First-principles data

We ran HSEsol on trigonal BiSH [P3m1] (on the lattice of BiSF) and found that its calculated band gap is 0.97 eV.
We ran PET-OMat-S (machine-learned potential) on trigonal Ba2GeTe3 [P-3m1] and found that its E_form is -1.14 eV atom⁻¹.
When Ag4Cl2IBr [Ama2] is calculated with GFN1-xTB (tight binding), the electron effective mass is 0.74 m_e.
We ran SCAN on trigonal ordered Cd0.5Hg0.5Se [P3m1] (remark: doubtful: it includes the strain energy of another functional's geometry) and found that its E_form is -0.45 eV atom⁻¹.
We ran HSE06+D3(BJ) on trigonal TiPt3S4Se4 [P3m1] (at 1 GPa) and found that its calculated band gap is 0.00 eV.
We ran OFR2 on monoclinic platinum tantalum telluride (PtTa2Te6) [C2/m] and found that its D(E) averaged from about 0.2 eV below to about 0.2 eV above E_F is 0.469 states/eV per atom.
Experimentally, unstrained Li3N (P6/mmm) has a static permittivity of 10.5 (in the basal plane, infrared reflectivity). When Li3N [P6/mmm] (+1% biaxial strain in the (0001) plane) is calculated with r2SCAN, the static dielectric constant κ is 10.1.
When CaSc2FeSe6 [R-3] is calculated with WC, the D(E) averaged from about 0.2 eV below to about 0.2 eV above E_F is 0.694 states/eV per atom, the electron spin polarization in an energy window around E_F is 21.27 % and the largest local spin magnetic moment μ_spin is 2.951 μB.
We ran MS-B86bl on orthorhombic titanium chromium arsenide (TiCrAs2) [Pmc21] and found that its magnetization M is 0.61 μ_B/atom.
When monoclinic Ga7P2As3Sb2 [Cm] (at 0.5 GPa) is calculated with PBEsol, the median optical excitation energy is 3.559 eV.
When monoclinic iron germanide (Fe9Ge) [C2/m] (spins ferromagnetic) is calculated with PBEsol, the E_form is -0.06 eV atom⁻¹.
We ran PET-MAD-S 1.6 (machine-learned potential) on Ti2Pt3 [Cmcm] (+2.4% uniaxial strain along [001], other dimensions held) and found that its strain energy is 7.633 meV per atom and its stress along the uniaxial loading direction (positive for tension) is 6.379 GPa.
We ran PBEsol on tetragonal MgMn4Se2Te3 [I-4m2] and found that its largest local spin magnetic moment μ_spin is 4.285 μB.
When cubic barium niobium sulfide (BaNbS3) [Pm-3m] (+0.5% biaxial strain in the (001) plane) is calculated with MS-PBEl, the D(E) averaged from about 0.2 eV below to about 0.2 eV above E_F is 0.286 states/eV per atom, the strain energy is 0.419 meV per atom and the mean in-plane normal stress in the tension-positive convention is 0.737 GPa.
When monoclinic CsKI2O6 [Pm] (+0.75% biaxial strain in the (001) plane) is calculated with DD-RSH-CAM, the calculated band gap is 5.87 eV.
When tetragonal Mg5NiIn intermetallic [P4/mmm] (+1.5% biaxial strain in the (001) plane) is calculated with PBEsol (remark: doubtful), the strain energy is 1.460 meV per atom.